Calculated properties

- Ca2Ti3O8 (C2/m, No. 12): r2SCANh formation energy from the elements -3.44 eV per atom
- CsAlF4 (P-62m, No. 189): r2SCAN+rVV10 formation energy from the elements -3.71 eV per atom
- La2MgTiO6 (P21/c): a fit to the RPA's screening (on r2SCAN's bands) inverse screening length μ 1.45 Å⁻¹
- BaCu2Ga (R-3m, No. 166): DFT-r2SCAN phonon-limited resistivity along the most conductive direction at room temperature 15.57 μΩ·cm
- fluorite CdF2: G0W0@r2SCAN, before the exciton one-shot GW bandgap before subtracting the exciton binding energy 6.50 eV
- Zr2MnFe3 (R-3m, No. 166): DFT-r2SCAN mass per unit volume 7.41 g/cc, E_hull (compound itself excluded from the hull) 5 meV per atom, cohesive energy E_c 4.95 eV per atom, DOS at E_F 0.34 per eV per atom
- HgZnBe2Se4 (I-42m, No. 121): r2SCAN+rVV10 magnetic moment 0.00 μ_B/atom
- (221) MoCr3 surface (Cmcm, No. 63): DFT-r2SCAN workfunction 4.57 eV
- Tb3Co2Zn3 (Cmcm, No. 63): DFT-r2SCAN mass per unit volume 8.49 g/cc, E_hull (compound itself excluded from the hull) 88 meV per atom, DOS at E_F 0.64 per eV per atom
- orthorhombic YF3: DFT-r2SCAN lattice thermal conductivity along the a axis at room temperature from the Boltzmann transport equation with r2SCAN 4.99 W/mK, BTE-calculated b-direction phonon thermal conductivity κ_ph at room temperature in r2SCAN 4.96 W/mK, r2SCAN BTE lattice thermal conductivity along c at room temperature 3.18 W/mK, mean free path above which phonons carry half of the heat at room temperature (Boltzmann transport, r²SCAN) 11.5 nm, average lattice thermal conductivity κ_L at room temperature without isotope scattering (Boltzmann transport equation, r2SCAN) 4.38 W/mK, proportion of heat-carrying phonon scattering due to four-phonon interactions in an r2SCAN BTE calculation at room temperature 6.4 %
- Sc4V2O9 (P-3c1, No. 165): r2SCAN+U mass per unit volume 4.21 g/cc, E_hull (compound itself excluded from the hull) 48 meV per atom
- MgGa2SiAs4 (I-42m, No. 121): DFT-HSE06 computed E_g (direct) 1.53 eV, mass per unit volume 4.40 g/cc, E_hull (compound itself excluded from the hull) 14 meV per atom
- CuHgMn2O6 (C2/m, No. 12): r2SCAN+U magnetic moment 0.00 μ_B/atom
- Nb5W3 (Im-3m, No. 229): DFT-r2SCAN magnetic moment 0.00 μ_B/atom
- Hg4ZnS5 (R3m, No. 160): Slack's formula on r2SCAN's elastic constants κ_L (Slack, 300 K) 0.615 W/mK
- InGeO3 (P-31m, No. 162): strained cells' stresses (r2SCAN) longitudinal modulus used as AMSET input 183 GPa
- Fe3Sn (P63/mmc): OFR2 magnetic moment 1.76 μ_B/atom [experiment: saturation moment per atom 1.7 μB (single crystal, 2 K, SQUID magnetometry)]
- stoiberite (Cu5V2O10): r2SCAN+U rigidity modulus 38 GPa, Young's modulus (Y) 91 GPa
- LaWN3 (R3c), carriers: holes: HSE06 with spin-orbit coupling where it matters, at 300 K HSE06 hole DOS mass 3.06 m_e
- Li2PbSiS4 (I-42m, No. 121): an optimally tuned hybrid with spin-orbit coupling computed VBM–CBM gap 2.50 eV [experiment: band gap 2.51 eV (tetragonal)]
- ε-InSe (P-6m2): AMSET without the carriers' screening of phonons (r2SCAN's bands fitted to HSE06's, with spin-orbit coupling) hole mobility at 600 K (AMSET) 37 cm2/V·s, p-type PF_max (AMSET, 600 K) 7.3 μW/(cm K²), p-type Seebeck coefficient S (10¹⁹ cm⁻³, 600 K, AMSET) 319 uV/K, maximum p-type thermoelectric figure of merit at 600 K (assumed κ_L) 0.36, μ_h (AMSET, 600 K, second-best axis) 10 cm2/V·s, intrinsic hole–polar-phonon scattering rate at 600 K 115.0 per ps
- V6GeC3 (P2_1/m, No. 11): DFT-r2SCAN mass per unit volume 6.24 g/cc, E_hull (compound itself excluded from the hull) 77 meV per atom, cohesive energy E_c 5.98 eV per atom, DOS at E_F 0.55 per eV per atom
- tetradymite-type Hf2PTe2 (R-3m, No. 166): the Boltzmann equation for a metal (on r2SCAN's electron-phonon coupling, with PBEsol's spin-orbit correction) electron λ_mfp (300 K, r2SCAN, any SOC correction applied) 5.3 nm, intrinsic (phonon-limited) resistivity ρ at room temperature 46.71 μΩ·cm, ρ(300 K) for 8 nm × 8 nm wire (r2SCAN, SOC-corrected where applicable) 47.8 μΩ·cm, r2SCAN Drude scattering time τ of electrons at room temperature, including any SOC correction 8.0 fs, maximum-to-minimum directional resistivity ratio from r2SCAN with any spin-orbit coupling correction 8.99, ρ_ph(300 K) along the best-conducting direction (r2SCAN, SOC-corrected where applicable) 32.87 μΩ·cm
- Ti4O (Pmmm): DFT-r2SCAN formation energy from the elements -1.22 eV per atom
- Ni3(BO3)2 kotoite: DFT-r2SCAN computed E_g (direct) 2.58 eV
- BiGe2Te4 (Cmcm, No. 63): r2SCAN+rVV10 average volume per atom 28.9 A^3/atom
- Th3Si2S (Immm, No. 71): DFT-r2SCAN average volume per atom 26.4 A^3/atom
- CdBeSe2 (I-42d, No. 122), temperature: 300, mass of: Cd, mass: 200.6: Boltzmann equation in r2SCAN, with Cd's mass set to 200.6 share of κ_lat due to interband phonon tunnelling at room temperature (r2SCAN, Boltzmann equation, mass substitution on one element) 1.68 %, relative weight of four-phonon processes in the scattering of heat-conducting phonons at room temperature after changing the mass of one atomic species (r2SCAN Boltzmann transport) 9.8 %, Λ_50 at room temperature (phonon BTE, r2SCAN, mass of one element changed) 215.3 nm, κ_L along a at room temperature (BTE, r2SCAN, one element's mass modified) 5.82 W/mK, phonon thermal conductivity along the b axis at room temperature from r²SCAN Boltzmann transport calculations with the mass of one atomic species modified 5.82 W/mK, c-axis lattice thermal conductivity at room temperature from the Boltzmann transport equation in r2SCAN with the atomic mass of one element altered 4.81 W/mK
- Pb3Tb14Se24 (C2, No. 5): r2SCAN+rVV10 (remark: without LO-TO splitting) highest optical phonon frequency at Γ 204 cm⁻¹
- Mg2HgZnTe4 (I-42m, No. 121): r2SCAN+rVV10 mass per unit volume 5.30 g/cc, E_hull (compound itself excluded from the hull) 14 meV per atom, cohesive energy E_c 2.68 eV per atom
- HgBeS2 (I-42d, No. 122): DFT-HSE06 κ_L along a at room temperature (HSE06, BTE) 2.79 W/mK, κ_lat along the b axis at room temperature from the phonon Boltzmann equation in HSE06 2.79 W/mK, phonon thermal conductivity along c at room temperature from Boltzmann transport calculations with the HSE06 hybrid functional 2.32 W/mK, mean free path above which phonons carry half of the heat at room temperature (Boltzmann transport, HSE06) 42.8 nm, HSE06-BTE average κ_lat at room temperature with no isotope scattering 2.65 W/mK, HSE06-BTE ratio of four-phonon to total scattering for heat-conducting modes at room temperature 21.5 %
- Cu2CdSiS4 (I-42m, No. 121): DFT-HSE06 computed E_g (direct) 2.30 eV, mass per unit volume 4.23 g/cc, E_hull (compound itself excluded from the hull) -28 meV per atom [experiment: Cu2CdSiS4 (orthorhombic, Pmn21): band gap 2.45 eV, density 4.27 g/cm³ (X-ray density)]